Simulation summary

* MoNbN2 (space group P4/mmm), on the lattice of ZrNbN2: rev-vdW-DF2 magnetic moment per atom 0.0 μB/atom
* CoPt (space group P-6m2, hexagonal), same cell size and shape as CoCu: revTPSS magnetic moment per atom 1.0 μB/atom; vs observed: unstrained CoPt (CuAu type, P4/mmm): saturation moment per atom 1 μB (0 K, ordered state)
* HfVSn2S8 (space group C2/m, monoclinic), same cell size and shape as TiVSn2S8: DFT-HSE06 magnetic moment per atom 0.1 μB/atom
* AgCo2AsO4 (space group Pmn21): DFT-r2SCAN magnetic moment per atom 0.0 μB/atom
* FeMn2As2O9 (space group I4cm, tetragonal): DFT-r2SCAN magnetic moment per atom 1.0 μB/atom
* Cd2MnO4 (space group Fmmm), at 2.5 GPa: revPBE magnetic moment per atom 0.0 μB/atom
* V4AlS8 (space group F-43m), +1.12% shear strain between [001] and [110]: DFT-PBE magnetic moment per atom 0.4 μB/atom
* HfFe2 (space group Fd-3m, cubic): DFT (LDA) magnetic moment per atom 0.8 μB/atom; vs observed: saturation moment per atom 0.973 μB (MgCu2 type)
* CdCl2-type CoCl2, +0.8% uniaxial deformation along [11-20]: PBE+rVV10L magnetic moment per atom 1.0 μB/atom
* Nb3V2N5 (space group C2/m): RPBE (remark: not the ground state) magnetic moment per atom 0.2 μB/atom
* Mg4VN4 (space group P-43m), -1.2% biaxial strain in the (110) plane: LAK magnetic moment per atom 0.1 μB/atom
* MnFe2Si (space group Fm-3m), +2% uniaxial strain along [111], other dimensions held: DFT-PBEsol magnetic moment per atom 0.8 μB/atom; vs observed: unstrained MnFe2Si (Fm-3m): saturation moment per atom 0.575 μB (saturation magnetization)
* MnGa2Al (space group Fm-3m): DFT-PBE (remark: not the ground state) magnetic moment per atom 0.9 μB/atom
* HfNbV2O8 (space group P2/m, monoclinic): revPBE magnetic moment per atom 0.2 μB/atom
* NdOI (space group P4/nmm), at 4 GPa: PBE+D3(BJ) magnetic moment per atom 1.0 μB/atom
* VPtTe4 (space group P2/m), +6.75% shear strain between [100] and [010]: PBE+D3(BJ) magnetic moment per atom 0.3 μB/atom